First-principles data

rutile GeO2 [P42/mnm] was studied in r2SCAN+rVV10, where its average volume per atom equals 9.2 Å3/atom. Experimentally, it has a volume of 9.23 Å³/atom (diffraction).
Cd2SiO4 [Pnma, no. 62] was studied in HSE06, where its calculated bandgap energy equals 3.45 eV.